Calculated properties

| formula | symmetry | system | functional | remark | average volume per atom [Å³/atom] | experimental value |
|---|---|---|---|---|---|---|
| AuTlCl4 | C2/m | - | rev-vdW-DF2 | - | 29.2 | AuTlCl4 (C2/c): volume = 28.26 Å³/atom (diffraction) |
| Zr6C | P-31m | - | r2SCAN | - | 21.3 | - |
| kesterite Cu2ZnSnSe4 | I-4 | -2% uniaxial strain along [100] | PET-OMat-S (machine-learned potential) | - | 23.8 | unstrained Cu2ZnSnSe4 (I-42m): volume = 22.93 Å³/atom (diffraction) |
| rocksalt yttrium monoantimonide | - | - | optB86b-vdW | - | 29.2 | volume = 29.28 Å³/atom (diffraction) |
| epsilon-InSe | P-6m2 | +3.6% uniaxial strain along [11-20] | rev-vdW-DF2 | - | 30.3 | - |
| Mg2Hg2ZnSe5 | Imm2 | - | PBEsol | - | 26.4 | - |
| K2NbBr2I4 | I4/mmm | - | SevenNet-0 (machine-learned potential) | doubtful: it relaxed to a cell whose proportions differ from the given one's by over 8% | 40.4 | - |
| Ti | Pm-3n | - | PET-OMat-S (machine-learned potential) | - | 17.3 | Ti (P63/mmc): volume = 17.66 Å³/atom (diffraction) |
| ordered PbS0.625Se0.375 | C2/m | C2/m atomic arrangement with 38% mixed pairs | PET-OMat-S (machine-learned potential) | - | 28.2 | - |
| Pt4Ag2InGa | P4/mmm | - | BEEF-vdW | - | 16.9 | - |
| Rh2Cu2Zn | R-3m | - | PBEsol | - | 12.7 | - |
| MnNi2Al3 | P4/mmm | - | PBEsol | not the ground state | 12.0 | - |
| TaNb2SiC4 | P3m1 | P3m1 order with 40% unlike pairs | SevenNet-l3i5 (machine-learned potential) | - | 13.4 | - |
| Ta5AlC2 | P-6m2 | - | PBEsol | - | 14.5 | - |
| Rb3K2AuSb2 | R-3m | - | PBEsol | - | 37.6 | - |
| C14H16Cl2N2O6 | P-1 | at a pressure of 8 GPa | r2SCAN+D3(BJ) | - | 7.3 | C14H16Cl2N2O6 (P-1) at ambient pressure: volume = 9.91 Å³/atom (180 K, diffraction) |
| LaAu2BiS4 | P2/m | - | PBEsol | - | 21.8 | - |
| Ti5Al3 | Cmmm | - | HSE06 | - | 16.3 | - |
| CrZnO2 | R-3m | - | PBEsol | - | 11.2 | - |
| Cs3K2AuBi2 | R-3m | - | PET-OMat-S (machine-learned potential) | - | 45.1 | - |
| LaTaN2O | P4mm | - | BEEF-vdW | - | 14.0 | - |
| GeCu2O4 | C2/c | under biaxial strain of -1.5% in the (110) plane | PBEsol | doubtful: it relaxed to a cell whose proportions differ from the given one's by over 8% | 10.7 | - |
| HfAu5Zn4 | P4/mmm | under biaxial strain of -1% in the (001) plane | r2SCAN | - | 16.2 | - |
| Mn7Ni | I4/mmm | - | PBEsol | not the ground state; doubtful | 10.3 | - |